{"formula": "ZnIn2SiN4", "sg": "I-42m", "xc": "PBE0", "cell volume per atom [Å3/atom]": 12.7}
{"formula": "MoIrAl", "sg": "Imma", "xc": "HSE06", "cell volume per atom [Å3/atom]": 14.5}
{"formula": "ZnPb₄S₂Te₃", "sg": "R3m", "xc": "LDA", "cell volume per atom [Å3/atom]": 34.7}
{"formula": "CdMg₄STe₄", "sg": "Imm2", "xc": "SG4", "cell volume per atom [Å3/atom]": 31.1}
{"formula": "hexagonal magnesium boron nitride", "xc": "r²SCAN+rVV10", "cell volume per atom [Å3/atom]": 12.3, "lab value": "volume = 12.46 Å³/atom (diffraction)"}
{"formula": "CoSe", "sg": "P63/mmc", "xc": "r²SCAN+rVV10", "cell volume per atom [Å3/atom]": 14.3, "lab value": "volume = 15.12 Å³/atom (diffraction)"}
{"formula": "La2TeS", "sg": "R-3m", "xc": "optB88-vdW", "cell volume per atom [Å3/atom]": 29.5}
{"formula": "BaMg", "sg": "Pmma", "xc": "AM05", "cell volume per atom [Å3/atom]": 39.9}